DFT results

compound; space group; case; method; remark; result; lab value
Ti3TaN; Pm-3m; -; LDA (VWN); -; near-Fermi-level density of states (DOS, window half-width ≈ 0.2 eV) 0.578 states/eV per atom; -
MoY6O12; R-3, rhombohedral; +3% uniaxial strain along [11-20]; r2SCAN+D3(BJ); -; "direction-averaged optical dielectric constant 4.452; directionally averaged long-wavelength refractive index 2.110"; -
Cu4PtBa; P-6m2, hexagonal; -; TM; -; average volume per atom 16.7 Å3/atom; -
NiPtHf2Ge2; R3m, rhombohedral; -; GGA-PBEsol; -; "single-crystal elastic constant C13 102.9 GPa; single-crystal elastic constant C33 275.3 GPa; single-crystal elastic constant C44 71.58 GPa; Voigt-Reuss-Hill Poisson ratio ν_VRH 0.300; polycrystalline longitudinal sound velocity 4.655 km/s; speed of sound (shear waves, polycrystal) 2.490 km/s"; -
LaNbO4; I41/amd; -; DD-RSH-CAM; -; theoretical min. direct gap 7.542 eV; LaNbO4 (monoclinic fergusonite, C2/c): band gap = 4.35 eV (powder, UV-vis diffuse reflectance)
scheelite-type MoCaO4; -; -; DD-r2SCANH; -; theoretical VBM–CBM gap 6.09 eV; band gap = 3.79 eV (tetragonal scheelite, powder, UV-vis diffuse reflectance)
Ru2V; Immm, orthorhombic; +0.8% biaxial strain in the (100) plane; MS2; -; "near-Fermi-level density of states (DOS, window half-width ≈ 0.2 eV) 1.277 states/eV per atom; average band velocity magnitude at EF 3.364 10⁵ m/s"; -
Al2CdO4; P-42m, tetragonal; -; B3LYP; -; B0 111 GPa; -
YZrBi; I4/mmm; on the lattice of ScZrBi; r²SCAN; -; "⟨dNN⟩ 3.037 Å; mean Y-site bond distance (CN = 5) 3.062 Å"; -
In4PtPd3; Pm, monoclinic; -; HSE12s+SOC; -; theoretical VBM–CBM gap 0.00 eV; -
AlZnAu2Mg; P3m1, trigonal; -; HSE; -; theoretical VBM–CBM gap 0.00 eV; -
GaAl2Zr; P4/mmm, tetragonal; -; GGA-PBEsol; -; B0 106 GPa; -
Si2CN4; Aea2, orthorhombic; +0.5% biaxial strain in the (001) plane; GGA-PBEsol; without LO-TO splitting; highest Γ-point phonon frequency 2290 cm⁻¹; -
NbCoGe; P4/nmm; -; GGA-PBEsol; -; formation energy from the elements -0.51 eV/atom; -
MoP2; C2/m, monoclinic; +1.5% biaxial strain in the (001) plane; TASK; -; near-Fermi-level density of states (DOS, window half-width ≈ 0.2 eV) 0.242 states/eV per atom; -
CdCu2Mg; Fm-3m, cubic; -; GGA-PBEsol; without LO-TO splitting; highest Γ-point phonon frequency 255 cm⁻¹; -